Computed values

| compound | space group | method | volume [Å³ per atom] | experiment |
|---|---|---|---|---|
| Cs3BaBiZrTe3 | P21/c, no. 14 | DFT-r2SCAN | 51.9 | - |
| Ca2Y6SbSe7 | P63/mmc | DFT-r2SCAN | 25.2 | - |
| CaHg3Ti4O12 | R3 | r²SCANh | 11.3 | - |
| Y4ZrRuRhN | C2, no. 5 | DFT-PBEsol | 20.7 | - |
| Hf3As2Se9 | P31m, no. 157 | r²SCAN+D4 | 27.5 | - |
| Sc3Au3Sb4 | I-43d, no. 220 | HSEsol | 21.6 | - |
| LiScBi | F-43m | DFT-r2SCAN | 22.0 | - |
| GaAsHI | P3m1, no. 156 | r²SCAN+rVV10 | 24.5 | - |
| K2Ba4Zn5Sn29 | R3m | r²SCAN+rVV10 | 32.5 | - |
| ZrTiN2 | I41/amd, no. 141 | DFT-r2SCAN | 10.9 | - |
| Ag2CuTaTe4 | P-42m, no. 111 | DFT-r2SCAN | 30.9 | - |
| Sn2GeTe3 | Pnma, no. 62 | DFT-r2SCAN | 32.4 | - |
| Na5CuSb2 | Pmma, no. 51 | HSE06+D3 | 22.5 | - |
| HgGe2Si2O7 | P-1, no. 2 | DFT-HSE06 | 17.4 | - |
| Bi2Ti2O7 (bismuth pyrotitanate) | Cc, no. 9 | DFT-r2SCAN | 13.0 | - |
| ZnSc8Ti9N18 | P4/mmm, no. 123 | DFT-r2SCAN | 10.3 | - |
| La2Y | P63/mcm | DFT-PBEsol | 33.2 | - |
| LiRaN | P213 | r²SCAN+rVV10 | 18.1 | - |
| Ac3C4 | Cmmm | DFT-r2SCAN | 20.3 | - |
| MgBeTi2V2O8 | Cmc21 | r²SCAN+U | 10.3 | - |
| TeO (tellurium monoxide) | P42/mmc, no. 131 | DFT-r2SCAN | 18.8 | - |
| pyrite-type iron(II) fluoride | - | DFT-r2SCAN | 11.1 | FeF2 (P42/mnm): volume 12.17 Å³/atom (diffraction) |
| Pa3C | Immm, no. 71 | rev-vdW-DF2 | 20.9 | - |
| LaB3O6 (lanthanum metaborate) | R3, no. 146 | DFT-r2SCAN | 8.7 | LaB3O6 (C2/c): volume 10.53 Å³/atom (diffraction) |
| CaScAuB3C3Bi | R3 | r²SCANh | 15.9 | - |
| Hf5IrBi2 | I4/mcm, no. 140 | DFT-r2SCAN | 21.7 | - |
| YWO3N | P41, no. 76 | DFT-r2SCAN | 12.6 | - |
| Be2PO3N | P21/m, no. 11 | DFT-r2SCAN | 8.8 | - |
| TiO2 (titanium dioxide) | Pbcn, no. 60 | r²SCANh | 10.2 | TiO2 (P42/mnm): volume 10.39 Å³/atom (300 K, diffraction) |
| Sc3ZrN4 | Pm-3m, no. 221 | DFT-r2SCAN | 11.5 | - |
| MgTiCl6 | P-31m, no. 162 | r²SCAN+U+rVV10 | 24.9 | - |
| TeSe2O6 | P21, no. 4 | r²SCAN+rVV10 | 14.7 | - |